DFT results

At the HSE06 level, ordered In0.6Al0.4P0.2As0.8 (R3m, no. 160) shows a calculated direct gap Eg,dir of 1.224 eV and a directional harmonic mean hole mass ⟨1/mh*⟩⁻¹ of 0.178 m₀. As measured, GeMgN2 (Pna21) has a band gap of 4.28 eV (film, optical transmittance). At the HSE06 level, GeMgN2 (P3m1, no. 156) (-2% strain applied along the [0001] axis) shows a calculated direct gap Eg,dir of 1.484 eV. Experimentally, unstrained Li3TaO4 (alloy, Fm-3m) has a smallest direct gap of 4.95 eV (diffuse reflectance). At the PBEsol level, Li3TaO4 (C2/m) (+2% biaxial strain in the (001) plane) shows a calculated direct gap Eg,dir of 2.897 eV. At the optB88-vdW level, AlAs6Ga3In2 (P1, no. 1) (in the unit cell of In2AlGa3P6) shows a calculated direct gap Eg,dir of 0.936 eV. According to HSE12+SOC, ILi2O6Y (R-3, no. 148) has a calculated direct gap Eg,dir of 5.676 eV. According to HSE06+D3, BeS (P-3m1) (on the lattice of BeSe) has a calculated direct gap Eg,dir of 5.559 eV. At the LDA level, SnSi5 (Cmc21) (on the lattice of GeSi5) (remark: doubtful: the gap is so narrow that the bands may be crossed or inverted) shows a calculated direct gap Eg,dir of 0.161 eV. According to HSE06, CaMgO2 (Pmmn, no. 59) (in the unit cell of MgCdO2) has a calculated direct gap Eg,dir of 6.040 eV. According to PBEsol+SOC, ordered In0.5Al0.5Sb (P-4m2, no. 115) (biaxial ε∥ = +2%, (001) plane) has a calculated direct gap Eg,dir of 0.201 eV. At the optB88-vdW level, AgCl5Li4 (R3m, no. 160) (+2% strain applied along the [1-100] axis) shows a calculated direct gap Eg,dir of 2.710 eV. According to LDA, CaSc2O4 (P21/m) has a calculated direct gap Eg,dir of 3.751 eV. According to HSE06, Cs2OsO2F4 (C2/m) (+1.2% uniaxial strain along [001]) has a calculated direct gap Eg,dir of 3.168 eV. At the r2SCAN level, ordered AlAs0.4Sb0.6 (Imm2, no. 44) shows a calculated direct gap Eg,dir of 1.277 eV. At the HSE06 level, AgAsLi2S4 (I-42m, no. 121) (biaxial ε∥ = +4.5%, (100) plane) shows a calculated direct gap Eg,dir of 2.748 eV. At the vdW-DF3-opt1 level, S (Cmcm, no. 63) (pressure: 8 GPa) (remark: doubtful: the gap is so narrow that the bands may be crossed or inverted) shows a calculated direct gap Eg,dir of 0.764 eV. According to PBE0, InB4NAs4 (R3m) (-1.2% biaxial strain in the (10-10) plane) has a calculated direct gap Eg,dir of 1.729 eV, an energy difference ΔE with respect to the unstrained lattice of 4.494 meV per atom and a mean in-plane stress σ∥ (positive = tensile) of -4.355 GPa.